Calculated properties

compound & symmetry & method & result & observed \\
\hline
In3AlS6 & I41/amd & r²SCAN & net magnetic moment 0.00 μB per atom & - \\
ZrSc$_2$N$_3$ & Immm & r²SCAN & net magnetic moment 0.00 μB per atom & - \\
Hf8ReOs7 & Pm-3m & r²SCAN & formation energy -0.74 eV per atom & - \\
CsHgSbTe3 & Cc & G0W0 from r²SCAN (with r²SCAN's spin-orbit coupling added) & computed least direct gap by G0W0 with spin-orbit coupling 1.47 eV; computed excess of the least direct gap over the band gap by G0W0 with spin-orbit coupling 0.18 eV & - \\
ScSiSe$_3$ & P-31m & r²SCAN+rVV10 & net magnetic moment 0.00 μB per atom & - \\
(1 1 1) Rh$_2$ZrY$_4$N surface & C2/c & PBEsol & surface energy 1.40 J/m² & - \\
AlCd$_2$NaTe$_4$ & Pmn2$_1$ & r²SCAN+rVV10 & bulk modulus 35 GPa & - \\
ZnPdO2 & P42/mmc & r²SCAN & formation energy -1.05 eV per atom & - \\
SnSe2 & I-42d & r²SCANh & volume 32.4 Å³ per atom & SnSe2 (P-3m1): volume 25.74 Å³/atom (diffraction) \\
ordered Ta$_{0.5}$Nb$_{1.5}$O$_3$ & R-3 & HSE06 & volume 13.6 Å³ per atom & - \\
VHg$_2$O$_3$ & C2/m & r²SCAN & density 7.91 g/cm³; energy above competing phases 10 meV/atom; cohesive energy 3.91 eV/atom & - \\
AlMgLiP$_2$ & I-4 & DD-r²SCANH & excess of the least direct gap over the band gap by DD-r2SCANH 0.00 eV & - \\
CoCuAl3 & Cmcm & r²SCAN & computed band gap 0.00 eV & - \\
Mo$_2$WSnO$_8$ & Cm & HSE06 & computed least direct gap 2.25 eV & - \\
(0 1 1) TiSc$_2$O$_5$ surface & Cmcm & r²SCAN & surface energy 1.05 J/m² & - \\
pyrochlore-type WO$_3$ & - & DD-r²SCANH with spin-orbit coupling & excess of the least direct gap over the band gap by DD-r2SCANH 0.33 eV & - \\